Calculated properties

* Ti3Al5 in Pmmm: DFT (LDA) DOS within ~0.2 eV of E_F 0.576 states/eV per atom
* Ba2MnFeO6 in P4/mmm: PET-OMat-S (machine-learned potential) elastic stiffness constant C44 88.15 GPa
* L12 PtFe₃ in #221: rSCAN net spin moment 2.32 μB/atom; vs measured: saturation moment per atom = 2.2 μB (Cu3Au (L1_2) type, ordered, extrapolated to 0 K, magnetization)
* delta′-niobium nitride in #194, P63/mmc symmetry prior to optimization: DFT-PBE volume per atom 10.7 Å³/atom; vs measured: volume = 10.55 Å³/atom (diffraction)
* Sn3GeO4 in Cm, at 2 GPa: DFT (LDA) hole effective mass m_h* harmonically averaged over directions 0.849 m0
* RuPb₂GeO₆ in #87: DFT-PBEsol volume per atom 11.8 Å³/atom
* Cu2FeSn in Amm2: SevenNet-0 (machine-learned potential) volume per atom 14.2 Å³/atom
* Al4S3Se3 in P2/m: vdW-DF calculated minimum vertical band gap 0.900 eV